Computed values

Hg2CuTi-type Mn2CoGe (biaxially strained by -0.75% in the (001) plane) was studied in DFT (r2SCAN) (remark: doubtful: the run may have ended in a false, metastable or unconverged electronic or spin state), where its average DOS within approximately ±0.2 eV of the Fermi level equals 0.449 states/eV per atom, its mean magnitude of the group velocity on the Fermi surface equals 4.270 10⁵ m/s, its spin polarisation near the Fermi level equals -17.83 %, its maximum atom-resolved spin moment equals 3.842 μB, its orbital moment m_orb of the most strongly magnetic element equals 0.011 μB and its E(ε) − E(0) equals 0.043 meV atom⁻¹.
Within DFT (PBEsol), CaEu2Al6Ge6 (space group P-31m) (biaxially strained by -4.5% in the (0001) plane) is found to have an average DOS within approximately ±0.4 eV of the Fermi level of 0.918 states/eV per atom, a spin polarisation near the Fermi level of 86.38 %, a maximum atom-resolved spin moment of 6.527 μB, an E(ε) − E(0) of 45.08 meV atom⁻¹ and an average in-plane stress (tensile positive) of -8.061 GPa.
Zn4Hg3Se3Te4 (space group R3m) (biaxially strained by +1% in the (0001) plane) was studied in SG4, where its E(ε) − E(0) equals 1.272 meV atom⁻¹ and its average in-plane stress (tensile positive) equals 0.783 GPa.
Within DFT (PBEsol), Ag5RhPt2 (space group P3m1) is found to have a formation energy from the elements of 0.07 eV per atom.
Ba7Sc3N2 (space group I4/mmm) was studied in DFT (PBEsol), where its average volume per atom equals 38.1 A^3/atom.
Ca2C3 (space group Pnnm) was studied in hybrid DFT (HSE06), where its formation energy from the elements equals -0.14 eV per atom.
KTe (space group P-62m) (at 0.5 GPa) was studied in DFT (r2SCAN) (remark: doubtful: differences from other cells or methods may come from unequal k-meshes, smearings or other settings), where its average volume per atom equals 41.7 A^3/atom. In the lab, KTe (P-62m) at ambient pressure shows a volume of 43.66 Å³/atom (diffraction).
Within MACE-MPA-0 (machine-learned potential), Sc2Co3Ga (space group R-3m) is found to have a formation energy from the elements of -0.44 eV per atom.
Within HSE06+D3, HfSn2SSe5 (space group P3m1) (+1.5% uniaxial strain along [1-100]) is found to have an average volume per atom of 26.1 A^3/atom.
Within hybrid DFT (HSE06), IrTaO4 (space group P2/c) is found to have a calculated energy band gap of 1.93 eV.
ordered CdS0.5Se0.5 (space group R-3m) was studied in SevenNet-0 (machine-learned potential), where its average volume per atom equals 22.3 A^3/atom.
Within WC, ZrTiVN3 (space group P3m1) (-4.5% biaxial strain in the (11-20) plane) is found to have an average DOS within approximately ±0.2 eV of the Fermi level of 0.554 states/eV per atom.